First-principles data

crystal  symmetry  case  method  result  experimental value
thortveitite-type In2Si2O7  -  -  DFT (PBEsol)  D_calc 4.981 g cm⁻³; nearest-neighbor distance averaged over all atoms 1.724 Å; cell length a 6.634 Å; b-axis lattice constant 8.659 Å; cell length c 4.731 Å; β angle of the conventional unit cell 102.6 °  density = 5112 kg/m³, a = 6.626, b = 8.604, c = 4.707 Å (single crystal, 300 K, single-crystal X-ray diffraction, on the paper's own axes)
HfCu2In  Fm-3m  -  DFT (PBEsol)  D_calc 11.15 g cm⁻³; nearest-neighbor distance averaged over all atoms 2.730 Å; cell length a 6.304 Å; average Hf-site bond length (8 nearest neighbors) 2.730 Å  a = 6.351 Å (single crystal, single-crystal X-ray diffraction)
Se1 Zn1  -  (001) biaxial strain, ε = +0.75%  DFT (PBEsol)  D_calc 5.318 g cm⁻³; nearest-neighbor distance averaged over all atoms 2.446 Å; shortest Se nearest-neighbour distance 2.446 Å; longest Se bond length in the first coordination shell 2.446 Å; lattice strain Δd/d_0 of the (001) planes -0.899 %  unstrained Se1 Zn1 (F-43m): density = 5.26 g/cm³ (300 K)
AgIn  P-3m1  -  DFT (PBEsol)  D_calc 9.013 g cm⁻³; nearest-neighbor distance averaged over all atoms 2.870 Å; cell length a 3.191 Å; cell length c 9.303 Å; average In-site bond length (12 nearest neighbors) 3.130 Å  -
Al1 Co2 Nb1  P4/mmm, #123  -  DFT (PBEsol)  D_calc 7.947 g cm⁻³; nearest-neighbor distance averaged over all atoms 2.495 Å; cell length a 2.765 Å; cell length c 6.500 Å; average Co-site bond length (14 nearest neighbors) 2.708 Å  -
B2 AlPt  Pm-3m  -  DFT (PBEsol)  D_calc 12.86 g cm⁻³; nearest-neighbor distance averaged over all atoms 2.651 Å; cell length a 3.061 Å; average Al-site bond length (8 nearest neighbors) 2.651 Å  AlPt (P213): density = 12.8 g/cm³ (X-ray)
cubic BAs  F-43m, #216  (001) biaxial strain, ε = -1.2%  DFT (PBEsol)  D_calc 5.306 g cm⁻³; nearest-neighbor distance averaged over all atoms 2.058 Å; shortest B nearest-neighbour distance 2.058 Å; longest B bond length in the first coordination shell 2.058 Å; lattice strain Δd/d_0 of the (001) planes 0.630 %  unstrained BAs (zincblende, F-43m): density = 5.22 g/cm³ (300 K)
LiAgCl2  P4/mmm  -  DFT (PBEsol)  D_calc 4.050 g cm⁻³; nearest-neighbor distance averaged over all atoms 2.670 Å; average bond length from Ag to its 6 closest atoms 2.670 Å; average bond length from Li to its 6 closest atoms 2.670 Å  -
Au1 Ge1 Zn2  F-43m, #216  -  r2SCAN meta-GGA  D_calc 9.927 g cm⁻³; nearest-neighbor distance averaged over all atoms 2.791 Å; cell length a 6.446 Å; average Zn-site bond length (8 nearest neighbors) 2.791 Å  -
rock-salt SrS  -  (001) biaxial strain, ε = +2.4%  DFT (PBEsol)  D_calc 3.591 g cm⁻³; nearest-neighbor distance averaged over all atoms 2.963 Å; shortest S nearest-neighbour distance 2.963 Å; longest S bond length in the first coordination shell 3.056 Å; lattice strain Δd/d_0 of the (001) planes -0.709 %  unstrained SrS (Fm-3m): density = 3.643 g/cm³
Ag1 Al3  I4/mmm, #139  -  DFT (PBEsol)  D_calc 4.768 g cm⁻³; nearest-neighbor distance averaged over all atoms 2.853 Å; cell length a 4.038 Å; cell length c 8.066 Å; average Ag-site bond length (12 nearest neighbors) 2.854 Å  -
Cu3 Ga2  R-3m, #166  -  DFT (PBEsol)  D_calc 8.542 g cm⁻³; nearest-neighbor distance averaged over all atoms 2.454 Å; cell length a 4.190 Å; cell length c 12.66 Å; average Cu-site bond length (14 nearest neighbors) 2.720 Å  -
B2 PdIn  -  -  DFT (PBEsol)  D_calc 10.73 g cm⁻³; nearest-neighbor distance averaged over all atoms 2.812 Å; cell length a 3.247 Å; average Pd-site bond length (8 nearest neighbors) 2.812 Å  a = 3.243 Å
Ga1 N1  -  -  DFT (PBEsol)  D_calc 6.113 g cm⁻³; nearest-neighbor distance averaged over all atoms 1.946 Å; cell length a 3.183 Å; cell length c 5.185 Å; average Ga-site bond length (4 nearest neighbors) 1.948 Å  density = 6.1 g/cm³ (hexagonal, 293 K), a = 3.18, c = 5.17 Å (hexagonal, 300 K)
Ga2 In1 N3  I-4m2, #119  -  DFT (PBEsol)  D_calc 6.477 g cm⁻³; nearest-neighbor distance averaged over all atoms 1.991 Å; cell length a 3.284 Å; cell length c 14.08 Å; average In-site bond length (4 nearest neighbors) 2.134 Å  -
CsCl-type IrAl  -  (001) biaxial strain, ε = -1.5%  DFT (PBEsol)  D_calc 13.75 g cm⁻³; nearest-neighbor distance averaged over all atoms 2.582 Å; shortest Ir nearest-neighbour distance 2.582 Å; longest Ir bond length in the first coordination shell 2.582 Å; lattice strain Δd/d_0 of the (001) planes 2.161 %  unstrained IrAl (Pm-3m): density = 13.709 g/cm³ (X-ray)
Bi1 Co1 Ti1  F-43m, #216  -  DFT (PBEsol)  D_calc 9.963 g cm⁻³; nearest-neighbor distance averaged over all atoms 2.576 Å; cell length a 5.949 Å; average Bi-site bond length (4 nearest neighbors) 2.576 Å  -
Ag  Im-3m  -  DFT (PBEsol)  D_calc 10.68 g cm⁻³; nearest-neighbor distance averaged over all atoms 2.793 Å; cell length a 3.225 Å; shortest distance between silver and a neighbouring atom 2.793 Å  Ag (Fm-3m): density = 10.492 g/cm³ (polycrystal, 293 K, vacuum-distilled)
YScAl2N4  P4mm  -  r2SCAN meta-GGA  D_calc 4.576 g cm⁻³; nearest-neighbor distance averaged over all atoms 1.987 Å; cell length a 3.214 Å; cell length c 8.568 Å; average Al-site bond length (6 nearest neighbors) 2.167 Å  -
Cu1 Ga1 S2  P3m1, #156  -  DFT (PBEsol)  D_calc 4.918 g cm⁻³; nearest-neighbor distance averaged over all atoms 2.273 Å; cell length a 3.535 Å; cell length c 6.158 Å; average Ga-site bond length (6 nearest neighbors) 2.482 Å  Cu1 Ga1 S2 (I-42d): density = 4.45 g/cm³ (single crystal)
Sc4CuAu3  Im-3m  -  r2SCAN meta-GGA  D_calc 9.166 g cm⁻³; nearest-neighbor distance averaged over all atoms 2.906 Å; cell length a 6.711 Å; average bond length from Au to its 8 closest atoms 2.906 Å; average bond length from Cu to its 8 closest atoms 2.906 Å  -
hcp La  P63/mmc, #194  -  DFT (PBEsol)  D_calc 6.689 g cm⁻³; nearest-neighbor distance averaged over all atoms 3.649 Å; cell length a 3.658 Å; cell length c 5.950 Å; average La-site bond length (12 nearest neighbors) 3.654 Å  La (hexagonal, P63/mmc): density = 6.2 g/cm³
Al3 As4 Ga1  P-43m, #215  -  DFT (PBEsol)  D_calc 4.086 g cm⁻³; nearest-neighbor distance averaged over all atoms 2.458 Å; cell length a 5.678 Å; average Ga-site bond length (4 nearest neighbors) 2.460 Å  -
Mg3 Se4 Zn1  Cm, #8  -  DFT (PBEsol)  D_calc 3.741 g cm⁻³; nearest-neighbor distance averaged over all atoms 2.505 Å; cell length a 15.29 Å; b-axis lattice constant 4.149 Å; cell length c 7.203 Å; β angle of the conventional unit cell 118.1 °  -
Al  -  uniaxially strained by -0.5% along [110]  DFT (PBEsol)  D_calc 2.778 g cm⁻³; nearest-neighbor distance averaged over all atoms 2.825 Å; shortest Al nearest-neighbour distance 2.825 Å; longest Al bond length in the first coordination shell 2.843 Å; average lateral strain 0.097 %  unstrained Al (cubic, Fm-3m): density = 2.7 g/cm³ (293 K)
B4 Y1 Zr1  Pmmm, #47  -  DFT (PBEsol)  D_calc 5.670 g cm⁻³; nearest-neighbor distance averaged over all atoms 2.080 Å; average bond length from Y to its 12 closest atoms 2.624 Å; average bond length from Zr to its 12 closest atoms 2.584 Å  -
C2 Si1 W1  P63mc, #186  -  r2SCAN meta-GGA  D_calc 8.402 g cm⁻³; nearest-neighbor distance averaged over all atoms 1.932 Å; cell length a 3.099 Å; cell length c 11.21 Å; average W-site bond length (4 nearest neighbors) 2.056 Å  -
Ba4 S3 Se1  Pm-3m, #221  -  DFT (PBEsol)  D_calc 4.589 g cm⁻³; nearest-neighbor distance averaged over all atoms 3.200 Å; cell length a 6.400 Å; average bond length from S to its 6 closest atoms 3.200 Å; average bond length from Se to its 6 closest atoms 3.200 Å  -
Hg1 Se2 Zn1  P3m1, #156  -  r2SCAN meta-GGA  D_calc 6.757 g cm⁻³; nearest-neighbor distance averaged over all atoms 2.513 Å; cell length a 4.166 Å; cell length c 6.931 Å; average Zn-site bond length (4 nearest neighbors) 2.498 Å  -
vacancy-ordered double perovskite Cs2TeI6  -  (001) biaxial strain, ε = +0.8%  DFT (PBEsol)  D_calc 4.867 g cm⁻³; nearest-neighbor distance averaged over all atoms 3.193 Å; shortest Te nearest-neighbour distance 2.931 Å; longest Te bond length in the first coordination shell 2.935 Å; lattice strain Δd/d_0 of the (001) planes -0.837 %  unstrained Cs2TeI6 (K2PtCl6 type, Fm-3m): density = 4.83 g/cm³ (calculated from X-ray cell, X-ray powder diffraction)
TaRuRhCu  P4mm  -  r2SCAN meta-GGA  D_calc 13.13 g cm⁻³; nearest-neighbor distance averaged over all atoms 2.624 Å; cell length a 3.154 Å; cell length c 5.701 Å; average Cu-site bond length (8 nearest neighbors) 2.612 Å  -
Ca1 Li2 O4 Pb1  I-42m, #121  -  DFT (PBEsol)  D_calc 5.506 g cm⁻³; nearest-neighbor distance averaged over all atoms 2.038 Å; cell length a 5.339 Å; cell length c 6.882 Å; average Pb-site bond length (4 nearest neighbors) 2.084 Å  -